DFT results

According to r2SCAN meta-GGA, NaNb3Te4O16 in P21/m has a volume of 14 Å³/atom. Experiment gives it a volume of 14.08 Å³/atom (diffraction).
According to Boltzmann equation in r2SCAN+rVV10, Ga2Te5 in I4/m has a share of the lattice thermal conductivity that is tunnelling between modes at 300 K by the Boltzmann equation in r2SCAN of 1.52 %, a ratio of the best direction's lattice thermal conductivity to the worst's at 300 K by the Boltzmann equation in r2SCAN of 1.68, a lattice thermal conductivity in its worst direction at 300 K by the Boltzmann equation in r2SCAN of 2.54 W/(m K), a mean width of the phonons, as a share of their frequency, at 300 K by the Boltzmann equation in r2SCAN of 1.16 %, a mean lattice thermal conductivity at 300 K by the Boltzmann equation in r2SCAN of 3.12 W/(m K) and a mean lattice thermal conductivity in r2SCAN with dispersion forces at 300 K in grains of 20 nm of 1.08 W/(m K).